DFT results

According to PBE0@PBE, Hf3Sn3N8 (space group R-3m) has a calculated band gap of 3.68 eV.
According to PBE, HfZrW2Mo2 (space group Imm2, No. 44) has a calculated band gap of 0.00 eV.
At the r2SCAN level, Si2CGe (space group P-4m2, No. 115) (+2% (001) biaxial strain, out-of-plane dimension fixed) shows a calculated band gap of 0.00 eV.
According to PBEsol, SnGe3 (space group P-3m1, No. 164) ((0001) biaxial strain, ε = +0.8%) has a calculated band gap of 0.00 eV.
At the PBE level, Fe2CoPd (space group P4mm, No. 99) shows a calculated band gap of 0.00 eV.
At the GLLB-SC level, InGaAlP3 (space group P3m1, No. 156) (under +1.2% shear between [1-100] and [0001]) shows a calculated band gap of 1.81 eV.
According to PBE, W5Mo (space group Cmmm, No. 65) (uniaxial strain ε = -2% along [100]) has a calculated band gap of 0.00 eV.
According to vdW-DF2, Ti3VB4 (space group Pm, No. 6) ((001) biaxial strain, ε = +1%) has a calculated band gap of 0.00 eV.
According to GW (G0W0 from PBE), STO (space group R3m, No. 160) (in the unit cell of BaTiO3) has a calculated band gap of 4.20 eV. Measurements on unstrained SrTiO3 (Pm-3m) find a band gap of 3.2 eV (298 K).
According to vdW-DF-cx, ZrNbMo2 (space group P2/m) has a calculated band gap of 0.00 eV.
According to PBE+D3, thallium gallium telluride (space group P-6m2, No. 187) has a calculated band gap of 0.00 eV. Measurements on TlGaTe2 (I4/mcm) find a band gap of 0.84 eV (thermal gap from electrical transport).
At the PBEsol level, VSiCSn (space group Pmm2, No. 25) (remark: not the ground state; doubtful) shows a calculated band gap of 0.00 eV.